First-principles data

Calculations on rock-salt calcia (10 GPa) with PBE+D3 yield a mean atomic volume of 13 Å^3/atom. When CaO (Fm-3m) at ambient pressure is measured, the volume is 13.92 Å³/atom (300 K, diffraction).
With PBEsol, we obtain for NbCu2Al [Fm-3m] a mean density of states in a window of roughly ±0.2 eV centred on E_F of 0.733 states/eV per atom, a Fermi velocity averaged over the Fermi surface of 2.966 10⁵ m/s, a G_Hill of 42.33 GPa, a Hill Young's modulus E_H of 117.0 GPa, an elastic stiffness constant C11 of 189.6 GPa and an elastic stiffness constant C12 of 154.1 GPa.